First-principles data

r2SCAN predicts that SrFeSbO5 (space group Pbam) has a volume of 13 Å3/atom.
r2SCAN+U gives V4O7F5 (space group P1) a volume of 13 Å3/atom.
r2SCAN+rVV10 gives In3AsSe3 (space group R3m) a volume of 28 Å3/atom.
r2SCAN+rVV10 predicts that Ca3Nb6O11 (space group P-3m1) has a volume of 13 Å3/atom.
r2SCAN+rVV10 gives C15 SrRh2 a volume of 19 Å3/atom.
r2SCAN+rVV10 gives Au2InGa2 (space group P6_3/mmc) a volume of 20 Å3/atom.
When Ag2Cr2O7 (P-1) is measured, the volume is 13.74 Å³/atom (diffraction). r2SCAN gives Ag2Cr2O7 (disilver dichromate) (space group P-1) a volume of 13 Å3/atom.
Experimentally, BiBO3 (P21/c) has a volume of 13.07 Å³/atom (diffraction). HSE06 predicts that BiBO3 (bismuth orthoborate) (space group P2_1/c) has a volume of 13 Å3/atom.
r2SCAN+U gives Ni2GaSbO6 (space group R3) a volume of 10 Å3/atom.
r2SCAN gives Nd2MgNi2 (space group P4/mbm) a volume of 22 Å3/atom.
r2SCAN+rVV10 gives MnTa4S8 (space group P6_3/mmc) a volume of 18 Å3/atom.
r2SCAN gives Tl2BaSnTe4 (space group I-42m) a volume of 37 Å3/atom.
r2SCAN gives Ag2Au7 (space group P-31m) a volume of 17 Å3/atom.
r2SCAN predicts that Hf6FeGa2 (space group P-62m) has a volume of 19 Å3/atom.
Experiment gives Nd2Be2SiO7 (P-421m) a volume of 11.31 Å³/atom (diffraction). r2SCAN+rVV10 predicts that melilite-type Nd2Be2SiO7 has a volume of 11 Å3/atom.
HSE06 predicts that Si2BP (space group Pna2_1) has a volume of 15 Å3/atom.
optB86b-vdW predicts that AgSe (space group C2/m) has a volume of 24 Å3/atom.
r2SCAN gives SrPt3O6 (space group Cmmm) a volume of 12 Å3/atom.
rev-vdW-DF2 predicts that Ta3WSe2S6 (space group Imm2) has a volume of 19 Å3/atom.
r2SCAN gives In3Se4 (space group Fd-3m) a volume of 28 Å3/atom.
r2SCANh gives BaNb6O16 (space group Amm2) a volume of 13 Å3/atom.
r2SCANh predicts that Ba3Ti2O7 (space group I4/mmm) has a volume of 14 Å3/atom.
In experiments on Au (Fm-3m), the volume is 16.96 Å³/atom (diffraction). revTPSS predicts that Au (gold) (space group Fm-3m) has a volume of 17 Å3/atom.
r2SCAN predicts that Ti2NbAl5 (space group P4/mmm) has a volume of 16 Å3/atom.
r2SCAN gives ScAsTe (space group P4/nmm) a volume of 22 Å3/atom.
r2SCAN+U predicts that Cu6CrO8Br (space group Fm-3m) has a volume of 11 Å3/atom.
Measurements on KTmS2 (R-3m) find a volume of 24.92 Å³/atom (293 K, diffraction). r2SCAN+rVV10 predicts that KTmS2 (space group R-3m) has a volume of 25 Å3/atom.
r2SCAN predicts that Li2Ag5Ga (space group Pbam) has a volume of 16 Å3/atom.
r2SCAN predicts that MgHfN2 (space group Pnma) has a volume of 11 Å3/atom.
r2SCAN predicts that Au2Ga3 (space group P6_3/mmc) has a volume of 19 Å3/atom.
As measured, CaSc2O4 (Pnma) has a volume of 11.80 Å³/atom (diffraction). PBE0 predicts that CaSc2O4 (space group Cmcm) has a volume of 12 Å3/atom.
r2SCAN predicts that Sc3Ga5O12 (space group Pm) has a volume of 11 Å3/atom.